PET-OMat-S (machine-learned potential) run on rhombohedral KLaSTe (R3m) finished: shear modulus (Hill average) = 17.59 GPa, Young's modulus (Hill average) = 44.02 GPa, elastic constant C11 = 59.87 GPa, elastic constant C12 = 18.70 GPa, elastic constant C13 = 17.02 GPa, elastic constant C33 = 43.34 GPa
MACE-MPA-0 (machine-learned potential) run on monoclinic ScSbSTe₂ (Pm) finished: formation energy = -0.78 eV/atom
DFT (PBE) run on rhombohedral Ga₄P₂AsSb (R3m) finished: elastic constant C44 = 34.96 GPa, Poisson's ratio (Hill average) = 0.243, Vickers hardness (empirical estimate) = 5.699 GPa, longitudinal speed of sound in a polycrystal = 4.864 km/s, transverse speed of sound in a polycrystal = 2.836 km/s, elastic Debye temperature = 325.7 K
DFT (PBE) run on monoclinic Pt₂RuNiSi₄ (platinum ruthenium nickel silicide) (Pm), at a pressure of 12 GPa finished: volume = 13.4 Å³/atom
revPBE run on trigonal TiSiC₂ (P3m1), P3m1 configuration, 25% heteroatomic pairs (remark: doubtful: it includes the strain energy of another functional's geometry) finished: formation energy = -0.15 eV/atom
DFT (PBEsol) run on trigonal CdSn₂SSe₂ (P3m1), at the lattice parameters of PbSn₂SSe₂ finished: calculated smallest direct gap = 0.428 eV
PBE+D3(BJ)+SOC run on WZ indium(III) phosphide finished: calculated band gap = 0.47 eV; vs experimental value: InP (P63mc): band gap 1.42 eV (nanostructure, 300 K, photoluminescence)
HSE06@PBE run on monoclinic Mg₂GaAl₃O₈ (magnesium gallium aluminum oxide) (C2/m), -2.4% (100) biaxial strain, out-of-plane dimension fixed finished: calculated smallest direct gap = 5.988 eV
DFT-LDA run on tetragonal stannous oxide, +3% (001) biaxial strain, out-of-plane dimension fixed finished: energy relative to the unstrained cell = 17.13 meV/atom, mean in-plane stress, positive in tension = 5.234 GPa
Stillinger-Weber (force field) run on CdHgS2 (R3m), -0.5% uniaxial strain along [11-20] finished: lowest optical phonon at the zone centre (negative if imaginary) = 74.35 cm⁻¹
rev-vdW-DF2 run on monoclinic W₃MoS₂Te₆ (Pm), uniaxially strained by -2.4% along [100] finished: density of states within about 0.4 eV of the Fermi level = 0.278 states/eV per atom, energy relative to the unstrained cell = 5.862 meV/atom, uniaxial stress, positive in tension = -3.397 GPa
DFT (PBEsol) run on rock-salt RbCl (Fm-3m) finished: static dielectric constant = 5.3; vs experimental value: static permittivity 4.91
HSE06@PBE run on KLaSn2O6 (P4/mmm), +1% biaxial strain in the (001) plane finished: calculated band gap = 2.99 eV
DFT (PBE) run on gamma-TiCu (P4/nmm), at 1.5 GPa finished: calculated band gap = 0.00 eV
DFT (PBE) run on GeBi2S2Te2 (Imm2), at 6 GPa finished: volume = 27.0 Å³/atom
PBE+rVV10L run on rhombohedral WTiCSi (R3m) finished: density of states within about 0.2 eV of the Fermi level = 0.744 states/eV per atom, mean Fermi velocity = 3.823 10⁵ m/s
HSE06@PBE run on SrGeO3 (R32), at 15 GPa finished: calculated band gap = 3.41 eV; vs experimental value: SrGeO3 (cubic perovskite, Pm-3m) at ambient pressure: band gap 2.8 eV
PBEsol+SOC run on rock-salt CrN (Fm-3m) (remark: not the ground state) finished: net magnetic moment = 0.93 μB/atom
PBE+U run on orthorhombic Na₂MnSnO₄ (sodium manganese tin oxide) (Pmn2₁) finished: net magnetic moment = 0.62 μB/atom
HSE06@PBE run on orthorhombic AlBN₂ (Pmma) finished: calculated smallest direct gap = 4.021 eV
DFT (PBEsol) run on cubic Cd₃GaN (cadmium gallium nitride) (Pm3̄m), at the lattice parameters of Zn₃GaN (remark: without LO-TO splitting) finished: highest zone-center phonon frequency = 673 cm-1
DFT (PBE) run on orthorhombic CoNiSi₂ (cobalt nickel silicide) (Pmc2₁) finished: density of states within about 0.2 eV of the Fermi level = 0.329 states/eV per atom
DFT (PBE) run on monoclinic Pb₈S₃Se₅ (P2/m) (remark: doubtful: it includes the strain energy of another functional's geometry) finished: formation energy = -0.54 eV/atom
DFT (PBEsol) run on rhombohedral intermetallic Fe₆CuSn₄ (R3̄m), at a pressure of 20 GPa finished: calculated band gap = 0.00 eV